DFT results

| Formula | Symmetry | Case | Functional | Remark | Result | lab value |
|---|---|---|---|---|---|---|
| OsSi | Pm-3m | - | GGA-PBE | - | electronic density of states near the Fermi level (within about 0.2 eV) 0.145 states/eV per atom; total-energy difference E − E_P213 15.37 meV per atom | - |
| Pb₂CuCdO₄ | P4/mmm | - | GGA-PBE | - | volume 17 Å3/atom | - |
| W₂Se₃S | - | free-standing 2D crystal, +1.2% in-plane biaxial strain | GGA-PBE | - | mh* (harmonic average over directions) 0.429 mₑ; strain energy Es 3.944 meV per atom; average in-plane stress σ2D (+ tensile, − compressive) 1.712 N/m | - |
| BaB₆ | Pm-3m | (111) in-plane biaxial strain of +1.5% | revPBE+D3(BJ) | - | strain energy Es 5.082 meV per atom; mean in-plane stress σ∥ (positive = tensile) 4.900 GPa | - |
| AlRhCo₂ | Pmmm | - | MACE-MPA-0 (machine-learned potential) | - | volume 12 Å3/atom | - |
| NaRb3H4 | Pmmm | - | DFT-LDA | - | E_f -0.3 eV atom⁻¹ | - |
| Hg₅S₂Se₂Te | C222 | - | Stillinger-Weber (force field) | - | K0 55 GPa | - |
| MgZn₃O₄ | Cm | (001) in-plane biaxial strain of +1.5% | rigid-ion Morse (force field) | - | volume 12 Å3/atom | - |
| MoCSi | I4mm | - | r²SCAN | - | volume 13 Å3/atom | - |
| Rb₂MoO₄ | C2/m | ε_[100] = +1.5%, uniaxial | GGA-PBEsol | - | volume 20 Å3/atom | unstrained Rb2MoO4 (C2/m): volume = 20.24 Å³/atom (diffraction) |
| Co₂Pd | P4/mmm | in the Co₂Cu lattice | GGA-PBEsol | - | electronic density of states near the Fermi level (within about 0.2 eV) 1.496 states/eV per atom; average Fermi velocity 2.695 10⁵ m/s; spin polarization P close to the Fermi level -74.52 %; largest local spin magnetic moment μ_spin 1.755 Bohr magnetons | - |
| TaWCo₆ | P4/mmm | (001) in-plane biaxial strain of +0.8% | EAM (force field) | - | strain energy Es 0.231 meV per atom; mean in-plane stress σ∥ (positive = tensile) 0.409 GPa | - |
| SrGa3 | Pm-3m | - | GGA-PBE | - | volume 23 Å3/atom | - |
| FeMoPBi | Pm | - | GGA-PBE | - | mass per unit volume 9.556 g/cm^3; mean NN distance 2.441 Å; unit cell dimension a 6.371 Å; lattice parameter b 3.229 Å; lattice parameter c 6.618 Å; angle between the a and c axes of the conventional cell 90.01 ° | - |
| Ba₂SnTiO₆ | Fm-3m | (001) in-plane biaxial strain of +1% | GGA-PBE | - | strain energy Es 2.225 meV per atom; mean in-plane stress σ∥ (positive = tensile) 2.758 GPa | - |
| cubic BaZrO3 | Pm-3m | - | DFT-LDA | - | volume 14 Å3/atom | volume = 14.73 Å³/atom (diffraction) |
| Cd₃HgTe₄ | P3m1 | - | r²SCAN | - | volume 35 Å3/atom | - |
| CaBi3 | Pm-3m | on the lattice of BaBi3 | GGA-PBEsol | - | mean NN distance 3.577 Å; mean bond length between the Ca site and its 12 nearest neighbours 3.577 Å | - |
| Al₄PAs₂Sb | Pmm2 | (001) in-plane biaxial strain of +2% | HSE06@PBE | - | calculated electronic band gap 1.4 eV | - |
| NiAs-type TiSe | - | - | MACE-MPA-0 (machine-learned potential) | - | volume 17 Å3/atom | volume = 17.06 Å³/atom (diffraction) |
| SnGeS₂ | P1 | - | rev-vdW-DF2 | - | mass per unit volume 4.657 g/cm^3; mean NN distance 2.514 Å; unit cell dimension a 5.786 Å; lattice parameter b 5.794 Å; lattice parameter c 10.94 Å | - |
| ScCu2GaO4 | P-3m1 | at 6 GPa | GGA-PBEsol | - | unit cell dimension a 3.039 Å; lattice parameter c 11.35 Å; mass per unit volume 5.594 g/cm^3; mean NN distance 1.866 Å; shortest O–neighbor distance in the first coordination shell 1.805 Å; longest O–neighbour distance in the first coordination sphere 2.006 Å | - |
| RbNaHI | P4mm | ε_[001] = -1%, uniaxial | GGA-PBE | - | static dielectric constant 8 | - |
| SnSi4C5 | P3m1 | - | PET-OMat-S (machine-learned potential) | - | C44 133.8 GPa | - |
| TaNbC₂ | P4/mmm | - | PET-OMat-S (machine-learned potential) | - | K0 300 GPa | - |
| SnSiGeO₆ | P1 | (001) in-plane biaxial strain of -3% | r²SCAN | - | longest Ge–neighbour distance in the first coordination sphere 1.753 Å; lattice strain Δd/d0 of the (001) planes 1.500 % | - |
| monoclinic Li2ZrO3 | C2/c | - | GLLB-SC | - | calculated electronic band gap 7.0 eV | smallest direct gap = 5.5 eV (powder, UV-vis diffuse reflectance) |
| Ga3N2Sb | P3m1 | +0.75% biaxial strain in the (0001) plane | rev-vdW-DF2 | - | volume 17 Å3/atom | - |
| BaHfIr6Si4 | P6/mmm | - | SCAN | - | electronic density of states near the Fermi level (within about 0.4 eV) 0.310 states/eV per atom | - |
| Mn₄O₅ | Cmcm | - | HSE | not the ground state | calculated electronic band gap 0.0 eV | - |
| Pt₃Fe₂Ni₅ | P4/mmm | - | WC | doubtful: it includes the strain energy of another functional's geometry | E_f 0.0 eV atom⁻¹ | - |
| TiMo₃Fe₈ | P3m1 | - | EAM (force field) | - | K0 204 GPa | - |